GGA-PBEsol gives A15 Ti$_{3}$Ir (+2.25% uniaxial strain along [110]) a volume of 15.3 Å³/atom. As measured, unstrained Ti3Ir (Pm-3n) has a volume of 15.64 Å³/atom (diffraction).
PET-MAD-S 1.6 (machine-learned potential) gives Sr$_{4}$AuZn$_{3}$ [Pmm2] a volume of 30.6 Å³/atom.
HSE06 gives GaS [Fm-3m] a volume of 17.7 Å³/atom. Experiment gives GaS (P63/mmc) a volume of 21.57 Å³/atom (diffraction).
GFN1-xTB (tight binding) gives SC16 GaAs [Pa-3] a volume of 22.1 Å³/atom. Measurements on GaAs (F-43m) find a volume of 22.59 Å³/atom (diffraction).